Task: estimate the DFT-PBEsol result for NbNiCuAl (space group #186) (constrained to the ZrNiCuAl lattice).
Answer: ρ(300 K) 107.3 micro-ohm cm

Task: estimate the PET-OMAD-S (machine-learned potential) result for AgSO4 (space group #2) (biaxial ε∥ = -1.5%, (010) plane).
Answer: average volume per atom 13.8 Å3/atom

Task: estimate the DFT-PBEsol result for Cs2Cd2SPo2 (space group #12) (+3% [001] uniaxial strain).
Answer: ΔE vs. the undeformed cell 1.515 meV per atom and tension-positive uniaxial stress 0.441 GPa

Q: What does DFT (r2SCAN) give for Ga2Al3N5 (space group I4/mmm) (+2.4% shear strain between [110] and [001])?
A: The average nearest-neighbor distance is 2.035 Å, the shortest bond length from Ga to its first coordination sphere is 2.058 Å and the maximum distance from Ga to its first-shell neighbors is 2.082 Å.

Task: estimate the SevenNet-l3i5 (machine-learned potential) result for NaMgBN2 (space group I-4m2) (-2.25% uniaxial strain along [001]).
Answer: ΔE vs. the undeformed cell 1.437 meV per atom and tension-positive uniaxial stress -1.315 GPa

Experiment gives ScVO4 (I41/a) a highest zone-centre phonon of 826.1 cm⁻¹ (powder, Raman).
Q: What does DFT-PBEsol give for ScVO4 (space group #12) (remark: without LO-TO splitting)?
A: The top zone-centre optical mode is 907 cm-1.

Task: estimate the DFT (r2SCAN) result for Mg3Y3PdSi2 (space group #189).
Answer: average volume per atom 21.5 Å3/atom

Task: estimate the hybrid DFT (HSE06) result for Sr6AlFeO2 (space group #225) (-1% [111] uniaxial strain).
Answer: magnetic moment per atom 0.11 μB per atom